Computed values

HfCu4Be [R3m] was studied in r2SCAN meta-GGA, where its volume per atom equals 12.4 Å³ per atom. Within r2SCAN meta-GGA, benitoite-type BaTiGe3O9 is found to have a volume per atom of 14.7 Å³ per atom. Pb4La2O7 [P-1] was studied in r2SCAN+rVV10, where its volume per atom equals 19.4 Å³ per atom. In experiments on Pb4La2O7 (P-1), the volume is 19.57 Å³/atom (293 K, diffraction). Within r2SCAN+rVV10, K3Ac3SnS8 [R-3m] is found to have a volume per atom of 31.2 Å³ per atom. NiPd2Pt2 [R-3m] was studied in r2SCAN meta-GGA, where its volume per atom equals 14.4 Å³ per atom. Within r2SCAN meta-GGA, Fr3RbTe2O8 [P-3m1] is found to have a volume per atom of 24.1 Å³ per atom. K4Tb3TmSe8 [R-3m] was studied in r2SCAN+rVV10, where its volume per atom equals 28.4 Å³ per atom. Within r2SCAN meta-GGA, Sc3Cu7Zn2 [R-3m] is found to have a volume per atom of 14.5 Å³ per atom. Within r2SCAN+U, CsUNb2O8 [P-3m1] is found to have a volume per atom of 21.9 Å³ per atom. Ca(OH)I·4H2O [P-1] was studied in r2SCAN+rVV10, where its volume per atom equals 10.2 Å³ per atom. Within r2SCAN+rVV10, C16H16N2O5S [P21] is found to have a volume per atom of 9.4 Å³ per atom. CuZn3 [Pmmn] was studied in r2SCAN meta-GGA, where its volume per atom equals 13.1 Å³ per atom. Within r2SCAN meta-GGA, Ti3TaAl2 [P-3m1] is found to have a volume per atom of 16.5 Å³ per atom. Within r2SCAN+U, Li2MnIrO6 [C2] is found to have a volume per atom of 10.4 Å³ per atom. Within r2SCAN+rVV10, Y2I3 [C2/m] is found to have a volume per atom of 38.7 Å³ per atom. TaNb(PO4)3 [R3c] was studied in r2SCAN meta-GGA, where its volume per atom equals 14.4 Å³ per atom. Within r2SCAN+rVV10, Ag2PbZrCl8 [P-1] is found to have a volume per atom of 25.9 Å³ per atom. MgNi [Fd-3m] was studied in r2SCAN meta-GGA, where its volume per atom equals 14.8 Å³ per atom. Within r2SCAN+rVV10, Cs2SrBr4 [Cmce] is found to have a volume per atom of 43.9 Å³ per atom. Within r2SCAN meta-GGA, Sr2Au6Al [Fm-3m] is found to have a volume per atom of 22.2 Å³ per atom. PbCo(SO4)2 [C2/m] was studied in r2SCAN+U, where its volume per atom equals 13.3 Å³ per atom. Within r2SCAN meta-GGA, LaNiSiN [P4/nmm] is found to have a volume per atom of 15.2 Å³ per atom. Within r2SCAN+rVV10, C18H14Cl2N2Zn [P-1] is found to have a volume per atom of 10.6 Å³ per atom. Within r2SCAN meta-GGA, Hf4Fe3Zn [P4/mmm] is found to have a volume per atom of 16.2 Å³ per atom. Within r2SCAN meta-GGA, V3W6Cr2 [C2/m] is found to have a volume per atom of 14.6 Å³ per atom. Within r2SCAN meta-GGA, MnFeSi [P-62m] is found to have a volume per atom of 12.1 Å³ per atom. Within r2SCAN+rVV10, AcAgS2 [P-421m] is found to have a volume per atom of 26.7 Å³ per atom. Within r2SCAN+rVV10, Cs2AgLaBr6 [Fm-3m] is found to have a volume per atom of 37.1 Å³ per atom. Within r2SCAN meta-GGA, YRhGaAl4 [P4/mmm] is found to have a volume per atom of 17.9 Å³ per atom. Within r2SCAN meta-GGA, CoPt5Sb [P4/mmm] is found to have a volume per atom of 16.6 Å³ per atom. Within r2SCAN+rVV10, La4RhTe3 [P2/c] is found to have a volume per atom of 32.7 Å³ per atom. Within r2SCAN meta-GGA, Sr3Ir3Ga8 [Immm] is found to have a volume per atom of 19.8 Å³ per atom.